First-principles data

Within vdW-DF2, trigonal Hf3SSe4Te (P3m1) (uniaxially strained by +1% along [11-20], zero transverse strain) is found to have an average DOS within approximately ±0.2 eV of the Fermi level of 0.179 states/eV per atom.

Within HSE06 hybrid DFT, tetragonal ZnAgPt2 (P4/mmm) (at 6 GPa) is found to have a volume of 14.8 A^3/atom.

Within B1WC, monoclinic GeCu2O4 (C2/c) (+2.4% [100] uniaxial strain) is found to have a calculated electronic band gap of 2.41 eV.

tetragonal PtRh2LaB (P4/mmm) was studied in HISS, where its calculated electronic band gap equals 0.00 eV.

Within HSE06 hybrid DFT, tetragonal Ga3La2Mg (P4/mmm) is found to have a calculated electronic band gap of 0.00 eV.

Within optB88-vdW, hexagonal SrSi2 (P6_3mc) is found to have a volume of 24.4 A^3/atom. Experiment gives SrSi2 (P4332) a volume of 23.26 Å³/atom (diffraction).

Within DFT (PBEsol), monoclinic Nb2SnSrO8 (C2/m) is found to have an electron band mass of 2.98 m_e.

rhombohedral AuPdO2 (R-3m) was studied in DFT (PBEsol), where its volume equals 14.1 A^3/atom.

CsCl-type AlRu was studied in DFT (PBEsol), where its compression modulus equals 221 GPa. In experiments on it, the bulk modulus is 208 GPa.

Within r2SCAN meta-GGA, Rh2O3(II)-type Ga2O3 (ε_biax = -1% in the (100) plane) is found to have a calculated electronic band gap of 3.32 eV. Experimentally, unstrained Ga2O3 (monoclinic, C2/m) has a band gap of 4.9 eV.

B5P3AsSb (R3m) (+3.6% shear strain between [1-100] and [0001]) was studied in HSE06 hybrid DFT, where its calculated Eg (direct) equals 2.453 eV, its E_strained − E_unstrained equals 6.682 meV atom⁻¹ and its σ_shear equals 4.460 GPa.

rhombohedral SnSc2Te (R3m) was studied in HSE06 hybrid DFT, where its lowest ω_opt(Γ) (< 0 if imaginary) equals 96.89 cm⁻¹.

Within PET-OMAD-S (machine-learned potential), hexagonal Li6AsSb (P-6m2) is found to have an enthalpy of formation of -0.67 eV atom⁻¹.

orthorhombic BeB2C2 (Pnnm) was studied in SCAN0, where its calculated electronic band gap equals 3.07 eV.

orthorhombic ZnGaHf (Imma) was studied in PET-OMat-S (machine-learned potential), where its lowest ω_opt(Γ) (< 0 if imaginary) equals 69.45 cm⁻¹.

trigonal CdScRbF6 (P312) was studied in mBEEF, where its electron band mass equals 0.71 m_e.

tetragonal Al4Fe5Si (P4/mmm) was studied in RPA@PBEsol (remark: doubtful: it includes the strain energy of another functional's geometry), where its enthalpy of formation equals -0.25 eV atom⁻¹.

monoclinic Sn2CdBaSe4 (C2/m) was studied in DFT (PBEsol) (remark: without LO-TO splitting), where its highest Γ-point phonon frequency equals 167 cm⁻¹.

Within PET-OMAD-S (machine-learned potential), orthorhombic AlBNP (Pmc2_1) is found to have a compression modulus of 160 GPa.

Within HISS, BaCu2P2 (P4/nmm) (remark: without LO-TO splitting) is found to have a highest Γ-point phonon frequency of 267 cm⁻¹.

Within HSE06 hybrid DFT, tetragonal AlAsO4 (I-4) (ε_biax = +2% in the (001) plane) is found to have a lattice parameter a of 5.264 angstrom, a lattice parameter c of 7.519 angstrom, a ρ of 2.644 g/cm³, an average nearest-neighbour interatomic distance of 1.687 angstrom, a maximum first-shell bond length around oxygen of 1.746 angstrom and an out-of-plane strain ε⊥ for the (001) orientation of -1.115 %. Experiment gives unstrained AlAsO4 (trigonal, P3121) a density of 3.36 g/cm³ (293 K, X-ray density).

orthorhombic La2S2Se (Immm) was studied in DFT (PBEsol), where its polycrystalline transverse sound velocity equals 1.892 km/s and its Debye temperature derived from elastic moduli equals 199.4 K.

Within GW (G0W0 from r2SCAN), trigonal Bi4Cu2Mg2Ba3 (P-3m1) is found to have a calculated electronic band gap of 0.30 eV.

Within WC, Sc2RuPd (P4/mmm) (on the lattice of Sc2RuNi) is found to have a calculated electronic band gap of 0.00 eV.

Within DFT-LDA, orthorhombic Zn3HgSeTe3 (Pmm2) (+3.38% [100]/[010] shear strain) is found to have an E_strained − E_unstrained of 1.444 meV atom⁻¹ and a σ_shear of 0.501 GPa.

tetragonal Co5MnSb (P4/mmm) was studied in WC, where its calculated electronic band gap equals 0.00 eV.

Within DD-RSH-CAM, YScGe2O7 (C2) (-2.4% biaxial strain in the (001) plane, other dimensions held) is found to have a calculated electronic band gap of 8.09 eV.

rhombohedral PdYSi2 (R-3m) (in the YPdGe2 lattice) was studied in DFT (PBEsol), where its average DOS within approximately ±0.2 eV of the Fermi level equals 0.375 states/eV per atom, its mean Fermi velocity ⟨vF⟩ equals 6.169 10⁵ m/s, its unscreened plasma energy averaged over polarisation directions equals 4.670 eV, its Drude plasma frequency for light polarized in the basal plane equals 4.745 eV, its free-carrier plasma energy in the c direction equals 4.516 eV and its mean ρ0 × λ over crystal directions equals 14.98 10⁻¹⁶ Ω m².

SiC (Imm2) (at 10 GPa) was studied in r2SCAN meta-GGA, where its lattice parameter a equals 3.045 angstrom, its lattice parameter b equals 9.260 angstrom, its lattice parameter c equals 4.432 angstrom, its ρ equals 3.197 g/cm³, its average nearest-neighbour interatomic distance equals 1.741 angstrom and its distance from carbon to the closest atom in its first coordination shell equals 1.596 angstrom. In experiments on SiC (phase not stated) at ambient pressure, the density is 3.2 g/cm³ (fibre).

Within MACE-MPA-0 (machine-learned potential), cubic WScBaNaO6 (F-43m) (remark: without LO-TO splitting) is found to have a highest Γ-point phonon frequency of 827 cm⁻¹.

tetragonal Re5V3 (P4/mmm) was studied in OFR2, where its average DOS within approximately ±0.2 eV of the Fermi level equals 0.752 states/eV per atom.

RbAcSe2 (P63/mmc) was studied in HSE06 hybrid DFT, where its calculated electronic band gap equals 3.34 eV.